First-principles data

Within DFT-PBEsol, W3Mo4 (space group R3m) (-0.75% uniaxial strain along [0001]) is found to have a density of states N(E) averaged over approximately E_F ± 0.2 eV of 0.549 states/eV per atom, a strain energy E_s of 0.994 meV atom⁻¹ and a σ_uniaxial (tensile > 0) of -2.384 GPa.
In experiments on AlN (Fm-3m), the bulk modulus is 221 GPa (rocksalt). cubic AlN (aluminium nitride) (space group Fm-3m) was studied in MACE-MPA-0 (machine-learned potential), where its bulk modulus B_0 equals 249 GPa.
When AgGaTe2 (I-42d) is measured, the volume is 29.51 Å³/atom (diffraction). orthorhombic AgGaTe2 (silver gallium ditelluride) (space group Aem2) was studied in PBE+D3(BJ), where its volume equals 30.8 Å³/atom.
In the lab, Li3AsO4 (Pnma) shows a = 10.76 Å (X-ray powder diffraction, on the paper's own axes). In the lab, unstrained Li3AsO4 (orthorhombic, Pnma) shows a density of 3.07 g/cm³. γ-Li3AsO4 (space group Pnma) (-0.75% biaxial strain in the (001) plane) was studied in DFT-PBE, where its lattice parameter a equals 10.81 angstrom, its b-axis length equals 6.295 angstrom, its lattice parameter c equals 5.176 angstrom, its ρ equals 3.012 g/cc, its average nearest-neighbor distance ⟨d_NN⟩ equals 1.808 angstrom and its minimum distance from As to its nearest neighbors equals 1.717 angstrom.
As measured, IrSn2 (Fm-3m) at ambient pressure has a volume of 21.22 Å³/atom (diffraction). cubic IrSn2 intermetallic (space group Fm-3m) (at 4 gigapascals) was studied in DFT-PBE, where its volume equals 21.7 Å³/atom.
orthorhombic SrCo4Pb2 intermetallic (space group Fmmm) was studied in DFT-PBE, where its volume equals 19.3 Å³/atom.
Within PET-OMat-S+D3(BJ) (machine-learned potential), orthorhombic zinc cadmium oxide Zn2CdO3 (space group Cmc2_1) ((001) in-plane biaxial strain of +3%) is found to have a lowest q = 0 optical phonon frequency ν_opt (minus sign if imaginary) of 79.36 cm-1.
Within rev-vdW-DF2, BN (space group P-6m2) (+3% biaxial strain in the (0001) plane) (remark: doubtful: the k-points may have missed a band edge, or a crossing of bands) is found to have an average electron effective mass of 0.83 m_0.